Simulation summary

When zinc-blende SnC is calculated with PET-OMAD-S (machine-learned potential), the Poisson's ratio (Hill average) is 0.241, the longitudinal speed of sound in a polycrystal is 5.880 km/s, the transverse speed of sound in a polycrystal is 3.435 km/s and the elastic Debye temperature is 450.7 K.

When intermetallic LaPb3 (Pm-3m) is calculated with DFT (PBEsol), the Poisson's ratio (Hill average) is 0.310, the longitudinal speed of sound in a polycrystal is 2.833 km/s, the transverse speed of sound in a polycrystal is 1.486 km/s and the elastic Debye temperature is 160.9 K.

We ran DFT (PBEsol) on cubic BAs (at 16 GPa) and found that its Poisson's ratio (Hill average) is 0.209, its longitudinal speed of sound in a polycrystal is 8.302 km/s, its transverse speed of sound in a polycrystal is 5.033 km/s and its elastic Debye temperature is 716.7 K. Experiment gives BAs (cubic, F-43m) at ambient pressure a Poisson's ratio of 0.22. Experiment gives BAs (zincblende, F-43m) at ambient pressure a Debye temperature of 800 K.

When rock-salt ScP (Fm-3m) is calculated with DFT (PBEsol), the Poisson's ratio (Hill average) is 0.231, the longitudinal speed of sound in a polycrystal is 7.489 km/s, the transverse speed of sound in a polycrystal is 4.428 km/s and the elastic Debye temperature is 555.9 K.

When sodium iodide (NaI) (Fm-3m) is calculated with DFT (PBEsol), the Poisson's ratio (Hill average) is 0.273, the longitudinal speed of sound in a polycrystal is 2.781 km/s, the transverse speed of sound in a polycrystal is 1.553 km/s and the elastic Debye temperature is 160.7 K. In experiments on it, the Poisson's ratio is 0.27 (polycrystal, 298 K), the longitudinal speed of sound is 2.731 km/s (NaCl structure, polycrystal, derived from elastic constants and density, VRH average), the transverse speed of sound is 1.518 km/s (NaCl structure, polycrystal, derived from elastic constants and density, VRH average) and the Debye temperature is 164 K (cubic, single crystal).

We ran DFT (PBEsol) on rock-salt KBr (at 3 GPa) and found that its Poisson's ratio (Hill average) is 0.344. In experiments on KBr (rock salt, Fm-3m) at ambient pressure, the Poisson's ratio is 0.275 (300 K, Hill average of single-crystal constants, ultrasonic pulse).

We ran DFT (PBEsol) on ordered W0.5Mo0.5Ge0.5Si0.5 (Pmm2) and found that its Poisson's ratio (Hill average) is 0.284, its longitudinal speed of sound in a polycrystal is 5.835 km/s, its transverse speed of sound in a polycrystal is 3.204 km/s and its elastic Debye temperature is 430.3 K.

When intermetallic CsAu (Pm-3m) is calculated with DFT (LDA), the Poisson's ratio (Hill average) is 0.311, the longitudinal speed of sound in a polycrystal is 2.019 km/s, the transverse speed of sound in a polycrystal is 1.058 km/s and the elastic Debye temperature is 109.5 K. Experimentally, it has a Debye temperature of 72 K (CsCl type, 4.2 K, from recoil-free fraction relative to metallic Au, at 1 bar, 197Au Mössbauer spectroscopy).

We ran DFT (PBEsol) on GaAl2BN4 (I-42m) (+0.8% biaxial strain in the (100) plane) and found that its Poisson's ratio (Hill average) is 0.232, its longitudinal speed of sound in a polycrystal is 9.976 km/s, its transverse speed of sound in a polycrystal is 5.892 km/s and its elastic Debye temperature is 919.6 K.

We ran DFT (PBE) on potassium chloride (KCl) and found that its Poisson's ratio (Hill average) is 0.263, its longitudinal speed of sound in a polycrystal is 3.889 km/s, its transverse speed of sound in a polycrystal is 2.206 km/s and its elastic Debye temperature is 229.2 K. Experimentally, it has a Poisson's ratio of 0.278 (NaCl structure, polycrystal, 298 K, Voigt-Reuss-Hill average of single-crystal constants, from single-crystal elastic constants), a longitudinal speed of sound of 3.92 km/s (300 K, isotropic average from single-crystal constants), a transverse speed of sound of 2.19 km/s (isotropic average) and a Debye temperature of 230 K (sylvite).

When zinc-blende InP (F-43m) is calculated with DFT (PBEsol), the Poisson's ratio (Hill average) is 0.291, the longitudinal speed of sound in a polycrystal is 4.802 km/s, the transverse speed of sound in a polycrystal is 2.606 km/s and the elastic Debye temperature is 294.5 K. In experiments on it, the Poisson's ratio is 0.36, the longitudinal speed of sound is 5.13 km/s, the transverse speed of sound is 3.103 km/s (zincblende, 300 K, one of two shear modes) and the Debye temperature is 420 K.

When B3 BeTe (-1% uniaxial strain along [111]) is calculated with DFT (PBEsol), the Poisson's ratio (Hill average) is 0.228, the longitudinal speed of sound in a polycrystal is 4.778 km/s, the transverse speed of sound in a polycrystal is 2.836 km/s and the elastic Debye temperature is 334.2 K.

We ran DFT (PBE) on rock-salt MgS (Fm-3m) and found that its Poisson's ratio (Hill average) is 0.216, its longitudinal speed of sound in a polycrystal is 7.397 km/s, its transverse speed of sound in a polycrystal is 4.453 km/s and its elastic Debye temperature is 560.8 K.

When antifluorite Rb2S (Fm-3m) (at 8 GPa) is calculated with DFT (PBEsol), the Poisson's ratio (Hill average) is 0.449, the longitudinal speed of sound in a polycrystal is 3.791 km/s, the transverse speed of sound in a polycrystal is 1.154 km/s and the elastic Debye temperature is 127.3 K.

We ran DFT (PBEsol) on NaCl-type BaS (at 0.5 GPa) and found that its Poisson's ratio (Hill average) is 0.271, its longitudinal speed of sound in a polycrystal is 4.335 km/s, its transverse speed of sound in a polycrystal is 2.429 km/s and its elastic Debye temperature is 255.2 K.

We ran DFT (PBEsol) on zinc selenide (ZnSe) and found that its Poisson's ratio (Hill average) is 0.310, its longitudinal speed of sound in a polycrystal is 4.405 km/s, its transverse speed of sound in a polycrystal is 2.312 km/s and its elastic Debye temperature is 273.5 K. In the lab, it shows a Poisson's ratio of 0.28 (zinc blende), a longitudinal speed of sound of 4.37 km/s, a transverse speed of sound of 2.46 km/s and a Debye temperature of 276 K.

When rock-salt CsF (Fm-3m) is calculated with DFT (PBE), the Poisson's ratio (Hill average) is 0.302, the longitudinal speed of sound in a polycrystal is 2.756 km/s, the transverse speed of sound in a polycrystal is 1.468 km/s and the elastic Debye temperature is 159.9 K. As measured, it has a Poisson's ratio of 0.323 (NaCl structure, polycrystal, 298 K, Voigt-Reuss-Hill average of single-crystal constants, from single-crystal elastic constants) and a Debye temperature of 245 K.

We ran DFT (PBEsol) on antifluorite Li2Se and found that its Poisson's ratio (Hill average) is 0.197, its longitudinal speed of sound in a polycrystal is 4.927 km/s, its transverse speed of sound in a polycrystal is 3.027 km/s and its elastic Debye temperature is 382.9 K.

We ran DFT (PBEsol) on cubic perovskite RbMgF3 and found that its Poisson's ratio (Hill average) is 0.239, its longitudinal speed of sound in a polycrystal is 5.716 km/s, its transverse speed of sound in a polycrystal is 3.348 km/s and its elastic Debye temperature is 466.1 K.

When Li2O (Fm-3m) is calculated with DFT (PBEsol), the Poisson's ratio (Hill average) is 0.166, the longitudinal speed of sound in a polycrystal is 9.379 km/s, the transverse speed of sound in a polycrystal is 5.936 km/s and the elastic Debye temperature is 970.7 K.

We ran DFT (PBEsol) on B2 BePd (Pm-3m) and found that its Poisson's ratio (Hill average) is 0.334, its longitudinal speed of sound in a polycrystal is 5.762 km/s, its transverse speed of sound in a polycrystal is 2.877 km/s and its elastic Debye temperature is 432.5 K.

We ran DFT (PBEsol) on zinc-blende HfC and found that its Poisson's ratio (Hill average) is 0.433. Experiment gives HfC (Fm-3m) a Poisson's ratio of 0.166 (polycrystal, 95% dense, 298 K).

We ran DFT (PBEsol) on B1 SrTe and found that its Poisson's ratio (Hill average) is 0.245, its longitudinal speed of sound in a polycrystal is 3.620 km/s, its transverse speed of sound in a polycrystal is 2.102 km/s and its elastic Debye temperature is 210.2 K.

When lithium fluoride (LiF) (at 15 GPa) is calculated with DFT (PBE), the Poisson's ratio (Hill average) is 0.247, the longitudinal speed of sound in a polycrystal is 8.683 km/s, the transverse speed of sound in a polycrystal is 5.031 km/s and the elastic Debye temperature is 862.5 K. Experimentally, LiF (Fm-3m) at ambient pressure has a Poisson's ratio of 0.215 (298 K, adiabatic, Hill average of single-crystal elastic constants, ultrasonic), a longitudinal speed of sound of 7.16 km/s and a Debye temperature of 732 K (measured at about half the Debye temperature). Experimentally, LiF (rock salt, Fm-3m) at ambient pressure has a transverse speed of sound of 4.308 km/s (298 K, adiabatic, Hill average from single-crystal constants, ultrasonic pulse).